First-principles data

formula, symmetry, case, functional, result, lab value
CoNi6Sb, "P4/mmm, tetragonal", +0.5% equibiaxial strain in (110), DFT (r2SCAN), lattice constant a 3.607 Å; lattice constant c 7.202 Å; density 9.444 g/cm³; mean distance to the nearest neighbour 2.488 Å; shortest distance from Ni to its first shell of neighbours 2.471 Å; longest distance from Ni to its first shell of neighbours 2.629 Å, -
Pb5STe4, R-3m, -, DFT (r2SCAN), lattice constant a 4.542 Å; lattice constant c 55.55 Å; density 7.924 g/cm³; mean distance to the nearest neighbour 3.190 Å; shortest distance from S to its first shell of neighbours 3.050 Å; longest distance from S to its first shell of neighbours 3.050 Å, -
Co2CuIn2, "I4/mmm, tetragonal", -, DFT (PBEsol), lattice constant a 2.983 Å; lattice constant c 16.40 Å; density 9.353 g/cm³; mean distance to the nearest neighbour 2.607 Å; shortest distance from Co to its first shell of neighbours 2.427 Å; longest distance from Co to its first shell of neighbours 2.983 Å, -
InGaO3, Cmc21, -, HSE06+D3, lattice constant a 3.249 Å; lattice constant b 15.17 Å; lattice constant c 5.155 Å; density 6.081 g/cm³; mean distance to the nearest neighbour 1.905 Å; shortest distance from In to its first shell of neighbours 2.111 Å, -
LaY2B6, "R-3m, rhombohedral", +1% equibiaxial strain in (0001), DFT (r2SCAN), lattice constant a 5.852 Å; lattice constant c 11.92 Å; density 5.379 g/cm³; mean distance to the nearest neighbour 2.132 Å; shortest distance from Y to its first shell of neighbours 2.758 Å; longest distance from Y to its first shell of neighbours 2.771 Å, -
BaRh3Sn2, "P6/mmm, hexagonal", -2% equibiaxial strain in (11-20), DFT (r2SCAN), lattice constant a 6.014 Å; lattice constant c 3.884 Å; density 9.154 g/cm³; mean distance to the nearest neighbour 2.746 Å; shortest distance from Ba to its first shell of neighbours 3.433 Å; longest distance from Ba to its first shell of neighbours 3.884 Å, -
Li3VO4, "P2/c, monoclinic", uniaxial strain ε = -3% along [010], hybrid DFT (HSE06), lattice constant a 5.042 Å; lattice constant b 5.638 Å; lattice constant c 4.919 Å; density 3.425 g/cm³; mean distance to the nearest neighbour 1.854 Å; shortest distance from V to its first shell of neighbours 1.715 Å, -
Fr2ZnCdAs2, P-6m2, -, DFT (r2SCAN), lattice constant a 4.442 Å; lattice constant c 12.04 Å; density 6.245 g/cm³; mean distance to the nearest neighbour 3.019 Å; shortest distance from Fr to its first shell of neighbours 3.927 Å; longest distance from Fr to its first shell of neighbours 4.442 Å, -
BeZn3Se2Te2, Pmm2, -, DFT (PBEsol), lattice constant a 4.050 Å; lattice constant b 4.064 Å; lattice constant c 11.49 Å; density 5.431 g/cm³; mean distance to the nearest neighbour 2.454 Å, -
ε-TeI4, -, +1.2% equibiaxial strain in (001), HSE06+D3, lattice constant a 17.56 Å; lattice constant c 11.80 Å; density 4.639 g/cm³; mean distance to the nearest neighbour 2.849 Å; shortest distance from Te to its first shell of neighbours 2.750 Å; longest distance from Te to its first shell of neighbours 2.758 Å, "unstrained TeI4 (orthorhombic, Pnma): density = 5.05 g/cm³ (298 K)"
SnGa4S7, "Pc, monoclinic", -2% equibiaxial strain in (001), DFT (r2SCAN), lattice constant a 7.157 Å; lattice constant b 6.281 Å; lattice constant c 12.57 Å; density 3.799 g/cm³; mean distance to the nearest neighbour 2.284 Å; shortest distance from Ga to its first shell of neighbours 2.222 Å, "SnGa4S7 (Pc): a = 7.269, b = 6.361, c = 12.408 Å (293 K, X-ray diffraction, on the paper's own axes); unstrained SnGa4S7 (monoclinic, Pc): density = 3.757 g/cm³ (calculated from X-ray cell)"
MgPb3TeS2Se, "P1, triclinic", under an applied pressure of 1.5 GPa, hybrid DFT (HSE06), lattice constant a 7.334 Å; lattice constant b 8.371 Å; lattice constant c 8.452 Å; density 7.175 g/cm³; mean distance to the nearest neighbour 2.773 Å; shortest distance from Te to its first shell of neighbours 2.861 Å, -